Computed values

crystal & functional & formation energy [eV/atom] & lab value \\
\hline
D019 lanthanum trialuminide & r²SCAN & -0.48 & formation enthalpy -176 kJ/mol (powder, direct calorimetry) \\